Calculated properties

Task: estimate the r²SCAN result for cubic LaAlO3 (space group Pm-3m) (remark: without LO-TO splitting).
Answer: maximum zone-center phonon frequency (no LO-TO splitting) 664 cm-1

Task: estimate the HSE06 result for Sr3Nb2O8 (space group R-3m).
Answer: calculated electronic band gap 5.86 eV

Q: What does DD-RSH-CAM with spin-orbit coupling give for AgCd2GaS4 (space group Pmn21)?
A: The calculated electronic band gap is 2.81 eV.
Experiment gives AgCd2GaS4 (Pmn21) an optical gap of 2.15 eV (orthorhombic, 300 K).

Q: What does r²SCAN, at 300 K with vibrations give for Sc2Cu17 (space group P63/mmc)?
A: The r2SCAN volume at 300 K including vibrational effects is 13.07 Å3/atom.

Q: What does r²SCAN give for the (001) surface of Cs4Pt3Hg10 (space group I4/mmm)?
A: The WF is 2.42 eV.

Q: What does r²SCAN+rVV10 give for Ta6Ni7 (space group R-3m) (remark: with spin-orbit coupling)?
A: The formation energy ΔE_cp relative to the most competing phases is 41 meV/atom.

Task: estimate the r²SCAN result for Nd6IrO12 (space group R-3).
Answer: cell volume per atom 15.2 Å3/atom

Q: What does r²SCAN give for Lu5GeS5 (space group C2/m)?
A: The mass density is 7.50 g/cm³, the formation energy ΔE_cp relative to the most competing phases is -16 meV/atom, the cohesive energy (E_coh) is 5.69 eV atom⁻¹ and the N(E_F) is 0.17 per eV per atom.

Task: estimate the r²SCAN+rVV10 result for Sc11Rh4In9 (space group Cmmm).
Answer: cell volume per atom 20.4 Å3/atom

Task: estimate the r²SCAN result for Ca5Au3 (space group I4/mcm).
Answer: shear modulus 16 GPa and Young's modulus E 42 GPa

Q: What does Boltzmann equation in r²SCAN give for SrGd2O4 (space group Pnma)?
A: The off-diagonal fraction κ_OD/κ_L at 300 K (BTE, r2SCAN) is 14.63 % and the mean relative phonon linewidth at 300 K (r2SCAN) is 3.5 %.

Task: estimate the r²SCAN result for the (311) surface plane of Tb4CoAg (space group F-43m) (non-spin-polarized).
Answer: surface energy per unit area 1.15 J/m^2

Q: What does strained cells' levels (r²SCAN, without spin-orbit coupling) give for HgCd2S3 (space group Cc)?
A: The hole deformation potential is 2.2 eV.

Q: What does r²SCAN give for spinel Na2MoO4?
A: The shear modulus is 33 GPa and the Young's modulus E is 85 GPa.

Task: estimate the r²SCAN result for Ni2AlGe3 (space group P-4m2).
Answer: cell volume per atom 14.8 Å3/atom

Task: estimate the r²SCAN result for Zr5Sn3B (space group P63/mcm).
Answer: K_0 116 GPa

Task: estimate the Boltzmann equation in PET-OMat, on a structure that the potential relaxed and DFT didn't result for spinel Ni2GeO4 (temperature: 300) (remark: without scattering by spins).
Answer: MLIP-based phonon thermal conductivity in the b direction at 300 K from Boltzmann transport theory 28.22 W m-1 K-1 and c-axis lattice thermal conductivity at 300 K from the Boltzmann transport equation with a machine-learned potential 28.22 W m-1 K-1

Task: estimate the HSE06, on the structure from r²SCAN+rVV10 result for beta-SnS.
Answer: high-frequency dielectric constant (HSE06) 15.38
When SnS (Pnma) is measured, the electronic permittivity is 19 (single crystal, along b, 300 K, oscillator fit to polarised far-infrared reflectivity).

Q: What does r²SCAN give for V3N2 (space group R-3c)?
A: The cell volume per atom is 9.7 Å3/atom.

Task: estimate the HSE06 result for GaAlAsP (space group R3m) (temperature: 300).
Answer: phonon thermal conductivity along c at 300 K from Boltzmann transport calculations with the HSE06 hybrid functional 46.88 W m-1 K-1

Task: estimate the Boltzmann equation in r²SCAN result for BaDyCuTe3 (space group Cmcm).
Answer: off-diagonal share of κ_lat at 300 K with the r2SCAN meta-GGA 10.01 %, anisotropy factor κ_lat(max)/κ_lat(min) at T = 300 K from the BTE with the r2SCAN meta-GGA 2.48, smallest principal value of the lattice thermal conductivity tensor at 300 K from the Boltzmann transport equation with r²SCAN 0.81 W m-1 K-1, mean relative phonon linewidth at 300 K (r2SCAN) 2.9 % and κ_l,avg (300 K, phonon BTE, r2SCAN) 1.30 W m-1 K-1

Q: What does HSE06 give for Au2SnO3 (space group P212121)?
A: The calculated electronic band gap is 1.46 eV.

Q: What does r²SCAN+U give for CuInVO5 (space group P21/c) (remark: without scattering by spins)?
A: The average lattice thermal conductivity of the isotopically pure crystal at 300 K (BTE, r2SCAN+U) is 3.36 W m-1 K-1.

Q: What does r²SCAN give for KMnTe2 (space group I-4m2)?
A: The maximum local magnetic moment is 4.15 Bohr magnetons, the μ_0M_s is 0.35 T, the unsigned degree of spin polarisation at E_F is 100 % and the E(lowest non-FM order) − E(FM) is 33 meV per magnetic atom.

Task: estimate the r²SCAN+rVV10 result for Dy2(CN2)NBr (space group Cmmm).
Answer: mass density 6.88 g/cm³

Task: estimate the DD-RSH-CAM with spin-orbit coupling result for Y4Hf3O12 (space group P-1).
Answer: calculated electronic band gap 7.51 eV

Q: What does r²SCAN give for the (11-20) surface plane of HgBi2 (space group P-3m1)?
A: The surface energy per unit area is 0.27 J/m^2.

Task: estimate the r²SCAN result for the (310) surface plane of Lu2ZnS4 (space group Pnma).
Answer: surface energy per unit area 0.78 J/m^2

Q: What does r²SCAN give for Zn2TeS (space group I-42d)?
A: The mass density is 5.09 g/cm³, the formation energy ΔE_cp relative to the most competing phases is 39 meV/atom and the cohesive energy (E_coh) is 2.77 eV atom⁻¹.

Task: estimate the HSE06 result for Ti3GeO8 (space group Cmmm).
Answer: calculated electronic band gap 3.14 eV

Task: estimate the r²SCAN result for SrCa4O5 (space group C2/m).
Answer: K_0 110 GPa

Q: What does vdW-DF3-opt2 give for Ge2Se3 (space group R-3m)?
A: The mass density is 5.73 g/cm³, the formation energy ΔE_cp relative to the most competing phases is 17 meV/atom and the N(E_F) is 0.46 per eV per atom.